According to HSE06, W5Ag (Cmmm) has an electronic density of states near the Fermi level (within about 0.4 eV) of 0.588 states/eV per atom. At the HSE06 level, ordered FrTlI1.5Br0.5 (Pm) (+2% axial strain in the [001] direction) (remark: without LO-TO splitting) shows a maximum zone-center phonon frequency (no LO-TO splitting) of 69 cm^-1. At the HSE06 level, Ca3SiO (Imma) shows a calculated smallest direct gap of 0.582 eV. In the lab, Ca3SiO (Imma) shows a band gap of 0.87 eV (powder, diffuse reflectance). At the HSE12 level, orthorhombic NiSi (Pnma) (+1% axial strain in the [100] direction) shows an electronic density of states near the Fermi level (within about 0.2 eV) of 0.195 states/eV per atom, a strain energy Es of 0.692 meV atom⁻¹ and a uniaxial normal stress (compression negative) of 1.263 GPa. At the SCAN level, ordered Ti2In0.5Al0.5C (P-6m2) shows a calculated Eg of 0.00 eV. According to HSE06, AlB2-type ScB2 (+1.5% axial strain in the [0001] direction) has a calculated Eg of 0.00 eV. In the lab, unstrained ScB2 (P6/mmm) shows a band gap of 0 eV (a metal, no gap). According to r2SCAN, ordered Hg0.2Zn0.8Se0.6Te0.4 (Imm2) (remark: without LO-TO splitting) has a maximum zone-center phonon frequency (no LO-TO splitting) of 216 cm^-1. According to Tersoff (force field), wurtzite GaN (P63mc) (-1.2% uniaxial strain along [1-100]) has a strain energy Es of 1.311 meV atom⁻¹ and a uniaxial normal stress (compression negative) of -3.081 GPa. According to MS-PBEl, LaCuAl3 (Fmm2) has an electronic density of states near the Fermi level (within about 0.4 eV) of 0.293 states/eV per atom. According to HSE06, Hg3PI3 (Pm) has a cell volume per atom of 37.2 Å³/atom. According to PBEsol, Ga5AlP6 (P31m) has a cell volume per atom of 20.2 Å³/atom. According to HSE12s+SOC, Sc2HfCu (P4/mmm) has a ΘD (elastic) of 311.8 K. At the optB88-vdW level, Sr2LaNbO6 (Fm-3m) shows a cell volume per atom of 16.2 Å³/atom. According to optB88-vdW, wolframite-type NiMoO4 (ε_biax = -2% in the (010) plane) (remark: not the ground state) has a largest local magnetic moment (spin contribution) of 1.510 Bohr magnetons. Experiment gives unstrained NiMoO4 (C2/m) an ordered moment of 1.62 μB (for Ni, 1.5 K, neutron powder diffraction). According to mBEEF, TeSe2 (C2) has a calculated Eg of 0.90 eV. At the PBEsol level, rhombohedral LaAlO3 (R-3c) (remark: without LO-TO splitting) shows a maximum zone-center phonon frequency (no LO-TO splitting) of 752 cm^-1.